Simulation summary

| Compound | Symmetry | System | Theory | Remark | Result | expt. |
|---|---|---|---|---|---|---|
| CsRb3Pt2H4 | Amm2 | - | PET-MAD-S 1.6 (machine-learned potential) | - | bulk modulus B 18 GPa | - |
| In4Si3GeO14 | R-3m | - | r2SCAN+D3(BJ)-ATM | - | atomic volume 9.7 A^3/atom | - |
| GaAl2N3 | P4/nmm | +2.4% biaxial strain in the (110) plane | BLYP | - | total energy per atom referenced to zero strain 8.844 meV/atom; average in-plane stress (tensile positive) 6.293 GPa | - |
| CuAl5 | P-3m1 | - | DFT-r2SCAN | - | ρλ along the c-axis 9.009 10⁻¹⁶ Ω m² | - |
| MnAlTe | F-43m | - | DFT-r2SCAN | not the ground state | atomic volume 23.8 A^3/atom | - |
| SnFBr | C2/m | at 6 GPa | rVV10 | doubtful | mean nearest-neighbour distance 2.685 Å; minimum distance from Sn to its nearest neighbors 2.484 Å; maximum distance from Sn to its first-shell neighbors 2.484 Å | - |
| Pd4Ni | C2/m | - | DFT (LDA) | doubtful | magnetization M 0.39 μB/atom | - |
| Au2InSn7 | P1 | - | HISS | - | atomic volume 24.9 A^3/atom | - |
| Ge3SiO8 | Cmmm | - | DFT-HSE06 | - | theoretical minimum direct band gap 4.399 eV | - |
| CsCl-type TiCo | - | +4.5% shear strain between [001] and [110] | PET-OMat-S (machine-learned potential) | - | lowest q = 0 optical phonon frequency ν_opt (minus sign if imaginary) 206.7 cm^-1 | - |
| CuV2O6 | P-1 | - | M05 | - | theoretical VBM–CBM gap 3.90 eV | - |
| Ba2GaAl | R3m | +4.5% biaxial strain in the (0001) plane | mBEEF | - | atomic volume 44.3 A^3/atom | - |
| PdAg7 | Fm-3m | - | GFN1-xTB (tight binding) | - | G_VRH 25.16 GPa; Young's modulus (Voigt–Reuss–Hill average) 70.42 GPa; second-order elastic constant C11 137.8 GPa; second-order elastic constant C12 106.2 GPa; second-order elastic constant C44 34.36 GPa; Hill-averaged Poisson ratio 0.400 | - |
| HfPtAg2 | I4/mmm | - | HISS | - | theoretical VBM–CBM gap 0.00 eV | - |
| AuMg3Zn2 | Amm2 | - | LAK | - | DOS within ~0.4 eV of E_F 0.222 states/eV per atom | - |
| WSnS4 | P-6m2 | - | r2SCAN0 | - | theoretical minimum direct band gap 2.322 eV | - |
| Cr2Se3 | R-3c | - | DFT-PBEsol | - | atomic volume 19.1 A^3/atom | Cr2Se3 (R-3): volume = 19.49 Å³/atom (diffraction) |
| YInS2 | R-3m | - | DFT (LDA) | - | orientationally averaged effective hole mass (harmonic average) 0.255 m0 | - |
| Rb2CaMgSb2 | P-4m2 | - | DFT-PBEsol | - | bulk modulus B 21 GPa | - |
| TaGe | P-6m2 | - | r2SCAN+D3(BJ)-ATM | - | ρλ perpendicular to the c-axis 11.72 10⁻¹⁶ Ω m²; ρλ along the c-axis 12.86 10⁻¹⁶ Ω m² | - |
| TaIrNi | Imm2 | - | r2SCAN+rVV10 | - | DOS within ~0.2 eV of E_F 0.536 states/eV per atom; average Fermi velocity 3.394 10⁵ m/s | - |
| CdHg3S4 | R3m | at 0.5 GPa | PET-MAD-S 1.6 (machine-learned potential) | - | lowest q = 0 optical phonon frequency ν_opt (minus sign if imaginary) 17.25 cm^-1 | - |
| Li2BeSiSe4 | I-4 | - | DFT-r2SCAN | - | orientationally averaged effective hole mass (harmonic average) 0.497 m0 | - |
| La3CoSn | Pm-3m | -1.6% biaxial strain in the (111) plane | DFT-HSE06 | without LO-TO splitting | ω_max(Γ) 133 cm^-1 | - |